Simulation summary

We ran DFT-PBEsol on Cd5S2Se3 in R3m (+1% biaxial strain in the (0001) plane, other dimensions held) and found that its calculated band gap is 0.51 eV.
When Hf2N2S in P6_3/mmc is calculated with DFT-PBEsol, the min. optical phonon freq. at Γ (imag. as negative) is 53.46 cm^-1, the orientationally averaged electronic relative permittivity ε_r,∞ is 8.878, the lattice thermal conductivity at 300 K, averaged over x, y and z is 20.92 W/m·K, the lattice thermal conductivity perpendicular to the c axis at 300 K is 25.35 W/m·K, the κ_L along the c axis at 300 K is 12.05 W/m·K and the isotopically pure lattice thermal conductivity κ_pure at 300 K, averaged over x, y and z is 21.23 W/m·K.
We ran DFT (LDA) on CN2O2Y2 in P-3m1 (at the lattice parameters of Lu2CN2O2) and found that its orientationally averaged electronic relative permittivity ε_r,∞ is 4.178, its directionally averaged long-wavelength refractive index is 2.044 and its signed birefringence (n_ε − n_ω) is 0.306.
When Hg2GeTe4 in I-42m is calculated with SCAN0, the calculated direct gap E_g,dir is 1.716 eV. Experiment gives Hg2GeTe4 (I-4) a band gap of 0.4 eV (polycrystal, Goldsmid-Sharp estimate from the measured Seebeck maximum).